Simulation summary

| compound | space group | method | remark | result | experiment |
|---|---|---|---|---|---|
| Zr7Rh3 | P63mc | r²SCAN | - | theoretical band gap 0.00 eV | - |
| ScLaN2 | R-3m, rhombohedral | r2SCAN+rVV10 | - | lowest optical vibration 56 cm⁻¹; highest vibration at Γ, with the longitudinal shift 558 cm⁻¹ | - |
| TiS2 | R-3m | HSE06 | - | theoretical band gap 0.65 eV | TiS2 (P-3m1): band gap = 0.3 eV (give or take 0.1, an indirect gap, at an unstated temperature, by angle-resolved photoemission, on a nearly stoichiometric sample) |
| SnPtCa | F-43m, cubic | PBE | - | density 7.83 g/cm³; energy above competing phases 169 meV/atom; cohesive energy 4.28 eV/atom; states at Fermi level 0.79 per eV per atom | - |
| Ti2HoKO6 | C2/m, monoclinic | HSE06 | 4f levels left out | theoretical least direct gap 3.73 eV | - |
| AgCa2LiAs2 | Pmc21, orthorhombic | r²SCAN | - | net moment 0.00 μB/atom | - |
| BaLuTe2 | R-3m | r²SCAN | - | volume 34.1 Å³/atom | - |
| CsCl-type LuPd | Pm-3m | r²SCAN | - | phonon-limited resistivity at 300 K 8.0 μΩ cm | - |